Relaxed structures from a DFT study of Mg on La's site in La2O3 (Ia-3)

They can include metastable forms and reference structures, such as a clean host or a free molecule. Learned potentials proposed many of the starting structures, and made any amorphous part.

A periodic cell (La31MgO48, charge -1), relaxed in r2SCAN:
80
Lattice="0 0 -11.3787 0 11.3787 0 11.3787 0 0" pbc="T T T"
La 5.707 0.004 -11.368
La 8.623 2.44 -11.371
La 2.822 3.153 -11.355
La 0.013 5.71 -11.376
Mg 0.197 0.205 -11.179
O 4.14 1.478 -10.207
O 7.301 4.219 -10.219
O 1.591 7.203 -10.215
O 9.752 9.87 -10.191
O 10.4 1.484 -9.979
O 1.173 4.142 -9.901
O 6.851 7.279 -9.922
O 4.51 9.819 -9.904
O 1.398 10.401 -9.897
O 7.201 1.163 -9.789
O 4.233 4.53 -9.78
O 9.937 6.859 -9.793
La 5.718 2.85 -8.867
La 0.008 8.626 -8.938
La 3.151 0.025 -8.56
La 8.929 11.356 -8.586
La 2.514 5.721 -8.528
La 8.219 5.697 -8.547
La 0.024 2.82 -8.227
La 5.691 8.551 -8.21
O 9.927 4.518 -7.289
O 4.232 6.864 -7.266
O 7.16 10.226 -7.283
O 1.476 1.172 -7.238
O 6.863 4.113 -7.15
O 1.157 7.297 -7.159
O 10.249 9.805 -7.151
O 4.529 1.598 -7.146
O 9.814 1.475 -6.869
O 7.276 7.157 -6.857
O 4.088 9.926 -6.861
O 1.599 4.233 -6.849
La 0.002 0.009 -5.675
La 5.684 0 -5.684
La 2.85 2.512 -5.66
La 8.548 3.171 -5.689
La -0.001 5.692 -5.691
La 5.695 5.695 -5.684
La 2.829 8.216 -5.683
La 8.536 8.873 -5.699
O 7.282 1.456 -4.528
O 4.11 4.231 -4.516
O 9.775 7.142 -4.538
O 1.585 9.935 -4.523
O 1.162 1.587 -4.178
O 10.222 4.093 -4.217
O 4.521 7.275 -4.223
O 6.841 9.778 -4.236
O 4.219 1.159 -4.08
O 7.155 4.521 -4.104
O 1.455 6.85 -4.099
O 9.91 10.222 -4.124
La 5.696 2.83 -3.163
La 11.375 8.558 -3.15
La 2.441 0.005 -2.756
La 3.167 5.692 -2.829
La 8.871 5.68 -2.841
La 8.232 11.375 -2.818
La 5.678 8.538 -2.506
La 11.357 2.793 -2.449
O 9.874 1.183 -1.621
O 1.473 4.509 -1.562
O 7.141 6.841 -1.6
O 4.229 10.252 -1.574
O 4.517 4.09 -1.455
O 10.219 7.256 -1.47
O 1.19 9.75 -1.513
O 6.86 1.585 -1.445
O 4.094 7.161 -1.154
O 7.256 9.91 -1.158
O 9.804 4.228 -1.127
O 1.483 1.399 -0.979
La 5.694 5.684 -0.001
La 8.558 8.23 -0.002
La 2.794 8.932 -0.022

A periodic cell (La31MgO48, charge +1), relaxed in r2SCAN with forces of up to 0.32 eV/Å left:
80
Lattice="0 0 -11.3787 0 11.3787 0 11.3787 0 0" pbc="T T T"
La 8.597 2.462 -11.368
La 2.821 3.174 -11.367
La 8.502 8.21 -11.377
O 1.171 10.382 -10.581
O 4.136 1.458 -10.222
O 7.306 4.199 -10.224
O 1.595 7.213 -10.215
O 9.578 9.77 -10.056
O 10.364 1.502 -10.005
O 1.171 4.136 -9.907
O 6.81 7.248 -9.922
O 4.466 9.78 -9.891
O 7.179 1.15 -9.807
O 4.239 4.53 -9.788
O 9.941 6.832 -9.772
La 11.297 8.558 -8.981
La 5.721 2.851 -8.885
La 8.908 11.36 -8.557
La 3.236 0.063 -8.532
La 2.515 5.715 -8.531
La 8.204 5.672 -8.538
La 0.019 2.802 -8.24
La 5.702 8.521 -8.186
O 1.483 1.075 -7.319
O 9.925 4.496 -7.311
O 4.217 6.873 -7.252
O 7.157 10.219 -7.257
O 4.508 1.53 -7.198
O 6.852 4.087 -7.156
O 1.147 7.311 -7.176
O 10.302 9.792 -7.149
O 1.598 4.21 -6.858
O 4.066 9.94 -6.855
O 9.861 1.452 -6.832
O 7.293 7.149 -6.846
La 2.85 2.511 -5.695
La 8.556 3.151 -5.706
La 5.691 5.681 -5.698
La 11.375 5.686 -5.736
La 2.822 8.222 -5.666
La 8.555 8.878 -5.713
La 0.024 11.364 -5.67
La 5.707 11.353 -5.669
O 7.292 1.438 -4.519
O 4.113 4.198 -4.547
O 9.845 7.195 -4.494
O 10.21 4.118 -4.25
O 1.6 9.912 -4.282
O 1.194 1.596 -4.225
O 4.501 7.259 -4.242
O 6.872 9.779 -4.236
O 4.21 1.151 -4.06
O 7.159 4.516 -4.116
O 1.431 6.855 -4.102
O 9.943 10.188 -4.105
La 5.72 2.837 -3.168
La 11.311 8.478 -3.166
La 3.163 5.649 -2.869
La 8.857 5.674 -2.853
La 2.525 0.116 -2.761
La 8.256 11.363 -2.818
La 5.693 8.517 -2.556
La 11.364 2.854 -2.522
O 1.453 4.538 -1.585
O 7.133 6.831 -1.625
O 4.176 10.186 -1.572
O 9.986 1.111 -1.545
O 6.884 1.561 -1.455
O 4.512 4.067 -1.476
O 10.233 7.269 -1.454
O 9.789 4.22 -1.167
O 4.11 7.114 -1.188
O 7.24 9.904 -1.184
O 1.492 1.513 -1.106
O 0.967 10.039 -0.697
Mg 11.351 0.49 -0.131
La 5.727 0.001 -0.005
La 5.712 5.64 -0.022
La 0.003 5.674 -0.001
La 2.974 8.775 -0.003

A periodic cell (La31MgO48, charge +3), relaxed in r2SCAN with forces of up to 0.35 eV/Å left:
80
Lattice="0 0 -11.3787 0 11.3787 0 11.3787 0 0" pbc="T T T"
La 8.555 2.495 -11.365
La 2.821 3.151 -11.366
La 0.01 5.67 -11.376
O 1.149 10.371 -10.633
O 9.818 9.978 -10.28
O 4.125 1.454 -10.218
O 7.299 4.211 -10.204
O 1.604 7.209 -10.204
O 10.296 1.537 -9.985
O 1.171 4.129 -9.912
O 6.851 7.285 -9.929
O 4.459 9.775 -9.89
O 7.162 1.15 -9.801
O 4.234 4.529 -9.804
O 9.938 6.902 -9.764
La 11.332 8.533 -8.951
La 5.709 2.852 -8.868
La 8.892 11.373 -8.569
La 3.242 0.069 -8.509
La 2.525 5.695 -8.52
La 8.217 5.689 -8.529
La 0.022 2.809 -8.245
La 5.695 8.52 -8.186
O 1.467 1.07 -7.32
O 9.931 4.495 -7.306
O 4.218 6.863 -7.253
O 7.161 10.213 -7.278
O 4.501 1.535 -7.186
O 6.86 4.087 -7.153
O 1.144 7.316 -7.18
O 10.27 9.79 -7.2
O 9.828 1.442 -6.86
O 1.599 4.204 -6.857
O 7.285 7.143 -6.847
O 4.063 9.937 -6.848
La 2.846 2.514 -5.683
La 8.551 3.146 -5.699
La 0.009 5.679 -5.725
La 5.687 5.679 -5.697
La 2.84 8.213 -5.656
La 8.55 8.867 -5.725
La 0.016 11.359 -5.673
La 5.705 11.351 -5.674
O 7.289 1.444 -4.523
O 4.112 4.195 -4.536
O 9.843 7.184 -4.492
O 1.596 9.907 -4.296
O 1.178 1.581 -4.217
O 10.222 4.104 -4.235
O 4.509 7.252 -4.233
O 6.872 9.778 -4.243
O 4.21 1.151 -4.052
O 7.168 4.521 -4.103
O 1.438 6.854 -4.098
O 9.933 10.189 -4.119
La 5.718 2.84 -3.163
La 11.312 8.479 -3.197
La 3.163 5.643 -2.867
La 2.532 0.101 -2.783
La 8.867 5.668 -2.846
La 8.24 11.363 -2.827
La 5.701 8.517 -2.564
La 11.344 2.814 -2.491
O 1.449 4.51 -1.575
O 7.178 6.867 -1.598
O 4.17 10.169 -1.578
O 9.945 1.082 -1.51
O 6.872 1.566 -1.455
O 4.515 4.066 -1.468
O 10.257 7.295 -1.445
O 9.789 4.223 -1.155
O 4.14 7.102 -1.186
O 7.25 9.911 -1.176
O 1.47 1.472 -1.096
O 1.048 10.096 -0.692
Mg 11.107 0.335 -0.025
La 5.731 5.65 -0.019
La 8.54 8.245 -0.017
La 3.02 8.735 0
La 5.71 11.377 -0.006

A periodic cell (La31MgO48, atomic moments summing to 0.9 μB), relaxed in r2SCAN with forces of up to 0.12 eV/Å left:
80
Lattice="0 0 -11.3787 0 11.3787 0 11.3787 0 0" pbc="T T T"
La 8.62 2.437 -11.358
La 2.814 3.159 -11.36
O 4.139 1.459 -10.221
O 7.301 4.202 -10.222
O 1.589 7.216 -10.224
O 1.297 10.463 -10.169
O 9.632 9.793 -10.11
O 10.363 1.496 -9.984
O 1.166 4.146 -9.908
O 6.824 7.256 -9.922
O 4.467 9.787 -9.912
O 7.181 1.142 -9.8
O 4.236 4.526 -9.786
O 9.939 6.833 -9.782
La 11.33 8.591 -8.969
La 5.719 2.843 -8.876
La 3.174 0.042 -8.571
La 8.925 11.355 -8.574
La 2.508 5.716 -8.534
La 8.209 5.677 -8.543
La 0.019 2.806 -8.243
La 5.685 8.529 -8.201
O 1.478 1.118 -7.283
O 9.925 4.508 -7.294
O 4.219 6.864 -7.261
O 7.149 10.218 -7.27
O 4.504 1.546 -7.188
O 6.855 4.09 -7.151
O 1.148 7.309 -7.17
O 10.282 9.792 -7.149
O 1.6 4.229 -6.85
O 7.283 7.152 -6.851
O 4.068 9.937 -6.874
O 9.841 1.461 -6.848
La 2.85 2.513 -5.687
La 8.557 3.153 -5.699
La 5.689 5.684 -5.696
La 11.376 5.694 -5.709
La 2.824 8.226 -5.675
La 8.547 8.875 -5.705
La 0.012 11.373 -5.675
La 5.696 11.364 -5.676
O 7.292 1.445 -4.516
O 4.114 4.212 -4.532
O 9.813 7.178 -4.498
O 1.594 9.921 -4.396
O 1.177 1.596 -4.209
O 10.215 4.107 -4.228
O 4.508 7.263 -4.238
O 6.861 9.777 -4.232
O 4.216 1.157 -4.074
O 7.156 4.517 -4.114
O 1.442 6.866 -4.089
O 9.93 10.201 -4.115
La 5.711 2.831 -3.162
La 11.343 8.542 -3.125
La 2.477 0.067 -2.763
La 3.16 5.666 -2.85
La 8.862 5.673 -2.841
La 8.257 11.36 -2.812
La 11.358 2.815 -2.481
La 5.679 8.522 -2.538
O 1.456 4.515 -1.581
O 7.125 6.833 -1.619
O 4.194 10.21 -1.58
O 9.988 1.077 -1.521
O 6.889 1.558 -1.455
O 4.51 4.073 -1.462
O 10.221 7.255 -1.46
O 9.794 4.205 -1.153
O 4.08 7.145 -1.173
O 0.988 9.936 -1.243
O 7.241 9.901 -1.178
O 1.506 1.469 -1.069
Mg 0.08 0.306 -0.1
La 0.002 5.688 -0.004
La 5.7 5.659 -0.014
La 8.522 8.208 -0.004
La 2.871 8.863 -0.024
La 5.714 11.375 -0.004

A periodic cell (La31MgO48, charge +2, atomic moments summing to 0.9 μB), relaxed in r2SCAN with forces of up to 0.74 eV/Å left:
80
Lattice="0 0 -11.3787 0 11.3787 0 11.3787 0 0" pbc="T T T"
La 8.559 2.492 -11.377
La 2.823 3.164 -11.363
La 3.02 8.726 -11.375
O 1.082 10.42 -10.623
O 4.125 1.447 -10.214
O 7.296 4.206 -10.221
O 1.59 7.239 -10.211
O 9.695 9.804 -10.127
O 10.341 1.53 -10.017
O 1.175 4.153 -9.916
O 6.818 7.256 -9.93
O 4.444 9.767 -9.894
O 7.171 1.149 -9.812
O 4.234 4.527 -9.802
O 9.929 6.83 -9.764
La 5.721 2.855 -8.879
La 11.288 8.478 -8.909
La 8.911 11.369 -8.571
La 3.259 0.069 -8.482
La 2.53 5.707 -8.523
La 8.2 5.666 -8.531
La 0.02 2.821 -8.247
La 5.705 8.514 -8.189
O 1.48 1.084 -7.318
O 9.927 4.501 -7.303
O 4.227 6.869 -7.251
O 7.168 10.22 -7.278
O 4.518 1.543 -7.186
O 1.15 7.298 -7.164
O 10.291 9.792 -7.158
O 6.848 4.085 -7.149
O 9.849 1.452 -6.855
O 1.605 4.211 -6.865
O 7.291 7.147 -6.85
O 4.092 9.939 -6.836
La 2.861 2.535 -5.694
La 8.554 3.154 -5.705
La 0.006 5.673 -5.73
La 5.696 5.683 -5.691
La 2.838 8.219 -5.663
La 8.546 8.873 -5.719
La 0.016 11.376 -5.678
La 5.733 11.365 -5.676
O 7.302 1.446 -4.512
O 4.116 4.208 -4.542
O 9.836 7.182 -4.512
O 1.607 9.919 -4.281
O 1.199 1.61 -4.231
O 10.212 4.121 -4.246
O 4.509 7.261 -4.234
O 6.87 9.78 -4.239
O 4.226 1.155 -4.075
O 7.164 4.529 -4.103
O 1.442 6.847 -4.107
O 9.934 10.196 -4.12
La 5.723 2.843 -3.17
La 11.301 8.465 -3.228
La 3.169 5.648 -2.867
La 8.856 5.68 -2.86
La 2.557 0.134 -2.818
La 8.245 11.361 -2.818
La 5.707 8.518 -2.563
La 11.357 2.868 -2.53
O 9.963 1.139 -1.552
O 1.452 4.525 -1.583
O 7.157 6.848 -1.611
O 4.139 10.168 -1.57
O 6.867 1.562 -1.454
O 4.511 4.063 -1.472
O 10.261 7.313 -1.446
O 9.783 4.241 -1.171
O 4.126 7.114 -1.174
O 7.229 9.905 -1.171
O 1.467 1.463 -1.086
O 0.939 10.123 -0.63
Mg 11.268 0.583 -0.141
La 5.716 0.008 -0.008
La 5.724 5.634 -0.022
La 11.377 5.675 -0.007
La 8.514 8.22 -0.004

A periodic cell (La31MgO48, charge -1), relaxed in r2SCAN with forces of up to 0.13 eV/Å left:
80
Lattice="0 0 -11.3787 0 11.3787 0 11.3787 0 0" pbc="T T T"
La 0.035 0.033 -11.356
La 2.832 3.152 -11.359
La 5.672 5.695 -11.363
La 8.518 8.218 -11.361
La 5.618 0.006 -11.322
La 2.859 8.915 -11.342
O 7.261 4.229 -10.232
O 1.585 7.186 -10.218
O 9.823 9.937 -10.225
O 3.917 1.39 -10.101
O 4.61 9.714 -9.991
O 10.199 1.611 -9.924
O 1.14 4.122 -9.931
O 6.861 7.257 -9.913
O 7.127 1.16 -9.791
O 4.2 4.516 -9.792
O 9.932 6.883 -9.782
O 1.556 10.352 -9.743
La 0.049 8.588 -8.874
Mg 2.878 0.208 -8.758
La 5.632 2.804 -8.846
La 8.865 0.01 -8.545
La 2.501 5.7 -8.539
La 8.194 5.692 -8.54
La 0.032 2.823 -8.221
La 5.638 8.584 -8.2
O 1.571 1.115 -7.429
O 9.923 4.514 -7.284
O 4.208 6.826 -7.288
O 7.171 10.233 -7.292
O 6.856 4.102 -7.17
O 1.135 7.275 -7.164
O 10.219 9.792 -7.179
O 4.62 1.673 -7.079
O 9.832 1.453 -6.86
O 1.585 4.222 -6.867
O 7.273 7.149 -6.844
O 4.177 9.83 -6.733
La 2.868 2.48 -5.752
La 0.064 11.35 -5.764
La 8.528 3.164 -5.703
La 5.683 5.682 -5.705
La 11.371 5.689 -5.698
La 2.856 8.218 -5.705
La 8.522 8.874 -5.696
La 5.645 11.367 -5.74
O 7.29 1.467 -4.513
O 4.087 4.22 -4.535
O 9.788 7.16 -4.533
O 1.579 9.906 -4.519
O 1.14 1.57 -4.283
O 10.201 4.11 -4.237
O 4.526 7.256 -4.218
O 6.869 9.783 -4.208
O 4.208 1.152 -4.105
O 7.146 4.527 -4.113
O 1.442 6.842 -4.09
O 9.933 10.241 -4.142
La 5.674 2.831 -3.191
La 11.367 8.548 -3.175
La 2.502 0.007 -2.861
La 8.848 5.7 -2.853
La 3.165 5.685 -2.841
La 8.194 11.377 -2.841
La 11.368 2.846 -2.54
La 5.675 8.543 -2.506
O 9.917 1.17 -1.583
O 1.444 4.526 -1.581
O 7.141 6.855 -1.579
O 4.207 10.241 -1.591
O 6.826 1.588 -1.461
O 4.517 4.089 -1.453
O 10.195 7.288 -1.463
O 1.137 9.815 -1.448
O 1.576 1.483 -1.197
O 9.783 4.236 -1.172
O 4.086 7.16 -1.155
O 7.244 9.927 -1.133
La 8.503 2.52 -0.01
La 11.367 5.711 -0.007

A periodic cell (La31MgO48, charge +1), relaxed in r2SCAN with forces of up to 0.29 eV/Å left:
80
Lattice="0 0 -11.3787 0 11.3787 0 11.3787 0 0" pbc="T T T"
La 8.502 2.523 -11.364
La 5.676 5.693 -11.376
La 11.328 5.656 -11.375
O 4.288 1.642 -10.481
O 7.262 4.238 -10.226
O 1.517 7.197 -10.232
O 9.989 9.926 -10.213
O 10.224 1.587 -9.935
O 1.13 4.115 -9.913
O 6.767 7.383 -9.926
O 7.159 1.118 -9.8
O 4.203 4.568 -9.785
O 4.134 9.851 -9.818
O 9.884 6.884 -9.728
O 2.701 10.292 -9.521
La 5.629 2.793 -8.896
La 11.344 8.444 -8.825
La 2.492 5.682 -8.544
La 8.148 5.68 -8.52
La 8.88 11.363 -8.548
La 0.031 2.802 -8.21
La 5.624 8.543 -8.14
Mg 3.197 0.047 -7.927
O 1.522 0.98 -7.336
O 9.902 4.507 -7.314
O 4.183 6.874 -7.27
O 7.141 10.202 -7.303
O 4.449 1.485 -7.228
O 6.821 4.088 -7.16
O 1.116 7.243 -7.155
O 10.215 9.751 -7.173
O 9.81 1.434 -6.876
O 1.582 4.183 -6.87
O 7.2 7.172 -6.863
O 4.058 9.969 -6.788
La 5.701 0.009 -5.708
La 2.851 2.488 -5.718
La 8.52 3.159 -5.722
La 5.655 5.67 -5.704
La 11.359 5.663 -5.697
La 2.816 8.222 -5.683
La 8.521 8.853 -5.699
La 0.016 11.346 -5.707
O 4.083 4.202 -4.555
O 7.281 1.466 -4.529
O 9.772 7.141 -4.535
O 1.567 9.91 -4.484
O 1.158 1.587 -4.267
O 10.189 4.094 -4.249
O 4.51 7.273 -4.235
O 6.851 9.796 -4.235
O 4.227 1.16 -4.115
O 7.128 4.53 -4.12
O 1.428 6.853 -4.111
O 9.9 10.202 -4.115
La 5.68 2.846 -3.175
La 11.341 8.526 -3.175
La 2.523 0.015 -2.865
La 3.153 5.672 -2.884
La 8.831 5.686 -2.855
La 8.194 11.368 -2.857
La 11.374 2.871 -2.562
La 5.702 8.53 -2.537
O 9.941 1.135 -1.568
O 1.411 4.563 -1.613
O 7.157 6.867 -1.564
O 4.206 10.172 -1.587
O 6.845 1.57 -1.46
O 4.524 4.15 -1.498
O 10.192 7.267 -1.446
O 1.12 9.814 -1.409
O 1.572 1.49 -1.206
O 9.765 4.208 -1.179
O 4.09 7.143 -1.19
O 7.284 9.922 -1.15
La 11.356 0.122 -0.084
La 2.8 8.762 -0.144
La 5.642 0.062 -0.016
La 2.851 3.196 -0.022
La 8.528 8.238 -0.005

A periodic cell (La31MgO48, charge +3), relaxed in r2SCAN with forces of up to 0.48 eV/Å left:
80
Lattice="0 0 -11.3787 0 11.3787 0 11.3787 0 0" pbc="T T T"
La 11.362 0.024 -11.377
La 8.533 2.532 -11.361
La 5.683 5.669 -11.358
La 11.37 5.699 -11.367
La 8.544 8.215 -11.361
La 2.763 8.886 -11.351
La 5.658 0.09 -11.339
La 2.808 3.156 -11.348
O 7.264 4.213 -10.205
O 1.568 7.191 -10.186
O 9.803 9.922 -10.193
O 3.921 1.395 -10.115
O 10.197 1.588 -9.907
O 1.156 4.135 -9.905
O 6.861 7.269 -9.893
O 7.121 1.163 -9.759
O 4.217 4.52 -9.76
O 9.921 6.868 -9.762
O 1.495 10.371 -9.806
O 4.5 9.78 -9.68
Mg 2.749 0.284 -8.851
La 5.633 2.814 -8.821
La 0.013 8.571 -8.844
La 8.855 -0.001 -8.524
La 8.255 5.622 -8.522
La 2.517 5.694 -8.524
O 4.057 10.181 -8.349
La 0.048 2.809 -8.221
La 5.856 8.39 -8.153
O 1.592 1.103 -7.418
O 9.937 4.474 -7.268
O 4.243 6.923 -7.223
O 7.144 10.173 -7.218
O 6.874 4.088 -7.141
O 1.155 7.262 -7.13
O 10.218 9.781 -7.142
O 4.692 1.687 -6.977
O 1.616 4.214 -6.855
O 9.845 1.432 -6.844
O 7.326 7.094 -6.814
La 5.787 0.075 -5.654
La 2.877 2.485 -5.722
La 8.557 3.138 -5.683
La 11.367 5.65 -5.698
La 0.067 11.348 -5.733
La 5.693 5.642 -5.647
La 2.773 8.09 -5.626
La 8.568 8.854 -5.638
O 1.691 9.905 -4.576
O 7.271 1.41 -4.528
O 4.093 4.206 -4.494
O 9.813 7.14 -4.499
O 1.181 1.562 -4.255
O 10.202 4.094 -4.227
O 4.512 7.276 -4.202
O 6.847 9.787 -4.194
O 4.25 1.099 -4.088
O 7.145 4.491 -4.085
O 1.496 6.851 -4.141
O 9.956 10.219 -4.087
La 0.004 8.524 -3.164
La 5.667 2.84 -3.148
La 3.175 5.675 -2.805
La 8.851 5.686 -2.828
La 8.203 11.346 -2.794
La 2.536 11.375 -2.829
La 0.001 2.841 -2.534
La 5.66 8.548 -2.459
O 9.899 1.172 -1.583
O 1.449 4.53 -1.582
O 7.134 6.867 -1.57
O 10.212 7.295 -1.458
O 1.164 9.765 -1.455
O 6.801 1.569 -1.415
O 4.516 4.089 -1.438
O 4.205 10.221 -1.446
O 1.575 1.464 -1.192
O 9.79 4.229 -1.155
O 4.072 7.169 -1.098
O 7.224 9.939 -1.084

A periodic cell (La31MgO48, atomic moments summing to 0.9 μB), relaxed in r2SCAN with forces of up to 0.18 eV/Å left:
80
Lattice="0 0 -11.3787 0 11.3787 0 11.3787 0 0" pbc="T T T"
La 8.524 2.516 -11.374
La 0.035 0.029 -11.342
La 5.631 0.038 -11.308
La 2.835 3.125 -11.34
La 2.823 8.893 -11.333
O 7.28 4.24 -10.227
O 1.577 7.162 -10.219
O 9.823 9.929 -10.216
O 3.956 1.357 -10.043
O 10.212 1.591 -9.91
O 1.162 4.107 -9.926
O 6.827 7.304 -9.916
O 7.141 1.159 -9.779
O 4.215 4.509 -9.788
O 9.925 6.875 -9.796
O 4.49 9.823 -9.795
O 1.546 10.301 -9.74
La 0.038 8.566 -8.864
La 5.653 2.813 -8.82
Mg 2.953 11.377 -8.676
La 2.513 5.687 -8.549
La 8.229 5.671 -8.535
La 8.87 11.376 -8.533
La 0.071 2.791 -8.215
La 5.717 8.511 -8.202
O 1.616 1.083 -7.393
O 9.944 4.495 -7.297
O 4.227 6.869 -7.275
O 7.143 10.208 -7.269
O 6.891 4.135 -7.162
O 1.16 7.261 -7.151
O 10.216 9.78 -7.164
O 3.905 10.074 -7.215
O 4.748 1.77 -6.958
O 9.856 1.437 -6.858
O 1.608 4.211 -6.87
O 7.278 7.149 -6.846
La 0.086 11.345 -5.763
La 5.679 0.032 -5.735
La 2.873 2.469 -5.745
La 8.544 3.148 -5.712
La 0 5.66 -5.703
La 5.688 5.669 -5.687
La 2.824 8.191 -5.728
La 8.539 8.868 -5.675
O 7.274 1.437 -4.537
O 4.091 4.221 -4.512
O 9.801 7.144 -4.531
O 1.643 9.895 -4.537
O 1.157 1.551 -4.259
O 10.207 4.091 -4.24
O 4.515 7.307 -4.249
O 6.841 9.789 -4.217
O 4.227 1.102 -4.096
O 7.143 4.506 -4.111
O 1.474 6.855 -4.14
O 9.944 10.221 -4.117
La 5.671 2.824 -3.183
La 0.002 8.53 -3.178
La 8.851 5.684 -2.853
La 3.166 5.682 -2.839
La 2.515 11.373 -2.839
La 8.196 11.367 -2.831
La 11.376 2.83 -2.533
La 5.667 8.55 -2.489
O 9.915 1.156 -1.574
O 1.455 4.519 -1.587
O 7.14 6.856 -1.588
O 10.211 7.277 -1.474
O 4.208 10.23 -1.508
O 6.809 1.575 -1.437
O 4.517 4.072 -1.443
O 1.15 9.78 -1.434
O 1.591 1.462 -1.182
O 9.784 4.222 -1.173
O 4.086 7.156 -1.145
O 7.243 9.929 -1.118
La 5.679 5.672 -0.001
La 11.369 5.683 -0.004
La 8.539 8.217 0

A periodic cell (La31MgO48, charge +2, atomic moments summing to 0.9 μB), relaxed in r2SCAN with forces of up to 0.37 eV/Å left:
80
Lattice="0 0 -11.3787 0 11.3787 0 11.3787 0 0" pbc="T T T"
La 8.485 2.541 -11.361
La 5.665 5.679 -11.367
O 4.085 1.492 -10.308
O 7.228 4.225 -10.21
O 1.514 7.273 -10.197
O 9.959 9.919 -10.2
O 10.198 1.593 -9.944
O 1.116 4.154 -9.924
O 6.759 7.347 -9.911
O 4.352 9.76 -9.915
O 7.117 1.132 -9.806
O 4.188 4.51 -9.789
O 9.851 6.852 -9.746
O 3.177 10.572 -9.722
La 5.631 2.804 -8.845
La 11.252 8.399 -8.792
La 2.495 5.691 -8.528
La 8.152 5.652 -8.516
La 8.866 11.372 -8.534
La 0.03 2.799 -8.217
La 5.673 8.513 -8.105
Mg 3.269 0.141 -7.901
O 1.547 0.972 -7.36
O 9.9 4.501 -7.302
O 4.192 6.856 -7.26
O 7.148 10.204 -7.271
O 4.489 1.528 -7.164
O 6.805 4.061 -7.162
O 10.196 9.758 -7.16
O 1.114 7.243 -7.145
O 9.817 1.437 -6.875
O 1.58 4.188 -6.874
O 4.043 9.976 -6.858
O 7.225 7.145 -6.847
La 2.842 2.507 -5.696
La 8.524 3.146 -5.708
La 5.654 5.663 -5.682
La 11.357 5.658 -5.684
La 2.814 8.228 -5.688
La 8.523 8.852 -5.673
La 0.023 11.344 -5.719
La 5.692 11.372 -5.681
O 7.27 1.453 -4.521
O 4.082 4.201 -4.542
O 9.777 7.141 -4.527
O 1.572 9.912 -4.481
O 1.146 1.591 -4.264
O 10.179 4.097 -4.242
O 4.504 7.269 -4.239
O 6.845 9.788 -4.219
O 4.221 1.159 -4.103
O 7.124 4.523 -4.114
O 1.435 6.851 -4.106
O 9.906 10.208 -4.11
La 5.672 2.847 -3.172
La 11.34 8.522 -3.173
La 2.512 0.025 -2.864
La 3.143 5.663 -2.889
La 8.821 5.69 -2.854
La 8.194 11.364 -2.867
La 11.353 2.882 -2.564
La 5.692 8.513 -2.548
O 9.911 1.156 -1.577
O 1.417 4.551 -1.584
O 7.133 6.86 -1.56
O 4.21 10.176 -1.593
O 4.499 4.114 -1.468
O 6.819 1.566 -1.45
O 10.175 7.282 -1.441
O 1.122 9.815 -1.398
O 1.543 1.494 -1.192
O 9.76 4.223 -1.167
O 4.066 7.133 -1.193
O 7.25 9.935 -1.133
La 2.806 8.75 -0.182
La 5.666 0.059 -0.057
La 11.299 0.119 -0.103
La 2.789 3.21 -0.019
La 11.31 5.682 -0.011
La 8.497 8.224 -0.001

A periodic cell (La31MgO48, charge -1), relaxed in r2SCAN with forces of up to 0.12 eV/Å left:
80
Lattice="0 0 -11.3787 0 11.3787 0 11.3787 0 0" pbc="T T T"
La 2.817 3.139 -11.356
La 0.012 5.683 -11.372
O 4.128 1.459 -10.216
O 7.284 4.218 -10.225
O 1.601 7.185 -10.223
O 9.809 9.896 -10.239
O 10.182 1.667 -9.854
O 1.18 4.131 -9.896
O 6.861 7.272 -9.922
O 4.502 9.779 -9.92
O 1.44 10.355 -9.92
O 7.156 1.127 -9.808
O 4.231 4.515 -9.785
O 9.941 6.859 -9.789
La 5.714 2.833 -8.874
La 0.016 8.613 -8.943
La 3.151 0.013 -8.567
La 8.944 0.005 -8.612
La 2.522 5.708 -8.527
La 8.222 5.68 -8.545
La 0.002 2.825 -8.219
La 5.698 8.539 -8.212
O 9.931 4.533 -7.265
O 4.241 6.854 -7.266
O 7.167 10.217 -7.299
O 1.478 1.152 -7.248
O 4.532 1.585 -7.158
O 6.869 4.094 -7.155
O 1.173 7.301 -7.158
O 10.265 9.806 -7.172
O 7.287 7.147 -6.861
O 4.091 9.919 -6.866
O 9.82 1.459 -6.82
O 1.61 4.246 -6.833
La 0.005 0.004 -5.677
La 2.857 2.512 -5.682
La 8.557 3.169 -5.679
La 0.007 5.703 -5.683
La 5.706 5.678 -5.695
La 2.845 8.208 -5.68
La 8.552 8.873 -5.72
La 5.703 11.369 -5.705
O 7.277 1.453 -4.537
O 4.116 4.221 -4.521
O 9.792 7.157 -4.524
O 1.6 9.918 -4.49
O 6.85 9.762 -4.256
O 1.181 1.583 -4.194
O 10.237 4.099 -4.214
O 4.53 7.251 -4.229
O 4.225 1.148 -4.099
O 7.16 4.518 -4.1
O 1.462 6.859 -4.079
O 9.917 10.207 -4.127
La 5.697 2.821 -3.17
La 11.371 8.56 -3.144
La 2.482 0.011 -2.796
La 3.169 5.669 -2.83
La 8.878 5.676 -2.842
La 8.222 11.372 -2.831
La 11.356 2.778 -2.456
La 5.697 8.52 -2.526
O 9.854 1.193 -1.661
O 1.475 4.493 -1.559
O 7.153 6.834 -1.594
O 4.215 10.203 -1.598
O 6.822 1.55 -1.467
O 4.517 4.075 -1.456
O 10.231 7.256 -1.463
O 1.088 9.853 -1.42
O 4.099 7.144 -1.167
O 7.26 9.895 -1.165
O 9.809 4.233 -1.138
O 1.506 1.363 -1.016
Mg 0.39 11.249 -0.07
La 8.6 2.453 -0.003
La 5.696 5.671 -0.001
La 8.569 8.233 0.001
La 2.825 8.889 -0.026
La 5.7 11.368 -0.007
